First-principles data

Calculations on tantalum trisulfide (Cmcm) with DFT (LDA) yield a theoretical bandgap energy of 0.0 eV. Measurements on TaS3 (orthorhombic, C2221) find a band gap of 0.11 eV (charge-density-wave (Peierls) gap 2Δ, below the Peierls transition, magnetic susceptibility vs temperature).

With PET-OMat-S (machine-learned potential), we obtain for Sn2Pb2HgS5 (Cm) a mean atomic volume of 26 Å3/atom.

With DFT-PBEsol, we obtain for C1b NiMnSb ((001) biaxial strain, ε = +0.75%) a density of states N(E) averaged over approximately EF ± 0.2 eV of 0.246 states/eV per atom, a Fermi-surface average of vF of 8.135 10⁵ m/s, a degree of spin polarisation around EF of 94.91 %, a maximum atom-resolved spin moment of 3.623 μB, an energy relative to the unstrained structure of 1.040 meV atom⁻¹ and a mean biaxial stress (tension positive) of 1.392 GPa. As measured, unstrained NiMnSb (F-43m) has an ordered moment of 3.85 μB (for Mn, XMCD sum rules).

With PBE0, we obtain for LiRhSe2 (P-3m1) (under 16 GPa) a theoretical direct band gap of 2.077 eV.